DFT results

SrV2O5 (Pmmn) was studied in harmonic phonons (r2SCAN+U, with PBEsol+U's Born charges), where its lowest q = 0 optical phonon wavenumber at the r2SCAN+U level (negative for an unstable mode) equals 82 cm-1, its highest zone-centre mode frequency from r²SCAN+U, neglecting LO–TO splitting equals 946 cm-1, its r2SCAN+U frequency of the lowest cell-doubling zone-boundary phonon (imaginary modes listed as negative) equals 32 cm-1, its r2SCAN+U most negative phonon frequency (0 if no imaginary modes) equals 0 cm-1, its maximum phonon frequency (r2SCAN+U) equals 1006 cm-1 and its average vibrational frequency from r2SCAN with a Hubbard U correction equals 382 cm-1.
Within the bands' velocities (r2SCAN, with PBEsol's spin-orbit correction), PbTh2C (R-3m) is found to have a Drude plasma frequency from r2SCAN, SOC-corrected where applicable of 4.13 eV.
tetragonal PbTiO3 (P4mm) was studied in r2SCAN+U, where its BTE-calculated LTC along the a axis at room temperature using r2SCAN+U equals 6.67 W/m·K, its lattice contribution to the thermal conductivity along b at room temperature (Peierls–Boltzmann equation, r2SCAN with a Hubbard U correction) equals 6.67 W/m·K, its c-axis lattice thermal conductivity at room temperature from the Boltzmann transport equation with r2SCAN+U equals 3.78 W/m·K, its phonon thermal conductivity κph in the direction where it is highest, from the Boltzmann equation with r2SCAN+U at room temperature equals 6.67 W/m·K, its Λ50 (r2SCAN+U phonon BTE, 300 K) equals 24.3 nm and its κl,avg (300 K, isotopically pure, BTE, r²SCAN+U) equals 5.72 W/m·K. Experimentally, it has a thermal conductivity of 2 W/(m K) (single crystal) and a thermal conductivity of 5.03 W/(m K) (300 K).
Within r2SCAN, Ta7YO19(10-11) (P-6c2) is found to have a surface energy σ of 1.4 J/m2.
Within r2SCAN, Sn2BaP2 (R-3m) is found to have a volume of 28 Å³ per atom.
Within HSE06+D3, GeS2 (Ibam) is found to have a frequency of the highest optical mode at Γ calculated with the HSE06 hybrid functional, neglecting LO–TO splitting of 471 cm-1, a fraction of the total IR intensity in the strongest line (HSE06) of 77 %, a maximum IR mode intensity calculated with HSE06 of 554 km/mol per formula unit, a total IR intensity per unit volume (HSE06) of 9.74 km/mol per Å³ and a position of the strongest IR peak (HSE06) of 344 cm-1.
ZrHf4C4 (I4/m) was studied in r2SCAN, where its formation energy per atom equals -1.0 eV per atom.
β-NiC2O4 was studied in r2SCAN+U, where its shear modulus equals 48 GPa and its Young's modulus equals 116 GPa.
ThLaN2 (R-3m) was studied in the Boltzmann equation for a metal (on r2SCAN's electron-phonon coupling, with PBEsol's spin-orbit correction), where its electron MFP at room temperature (r²SCAN, incl. SOC correction if any) equals 6.5 nm, its resistivity due to electron-phonon scattering at room temperature equals 24.16 μΩ-cm, its r2SCAN square-wire resistivity ρ (w = 8 nm, T = 300 K, any SOC correction included) equals 42.7 μΩ-cm, its τ_Drude (300 K, r2SCAN, SOC-corrected where applicable) equals 8.7 fs, its resistivity anisotropy ρ_max/ρ_min (r2SCAN, with any spin-orbit correction) equals 1.04 and its lowest principal value of ρe-ph at room temperature from r2SCAN with any correction for spin-orbit interaction equals 23.86 μΩ-cm.
Within PBEsol, LaMgBi2 (P4/nmm) is found to have a mass density of 8.33 g cm⁻³, a decomposition energy (negative if stable) of 10 meV atom⁻¹ and a N(EF) of 0.64 per eV per atom.
Within HSE06, As4O6 (Fd-3m) is found to have a calculated Eg of 5.4 eV. When it is measured, the band gap is 4.0 eV (senarmontite type).
Within Meep, on r2SCAN, ZnTi4O2 (Cmcm) (gap: HSE06, wavelength: 193, period: 100, width: 30, height: 150) is found to have a WGP extinction ratio at 193 nm of 10.0 dB and a transmittance of the wire-grid polariser at a wavelength of 193 nm of 22 %.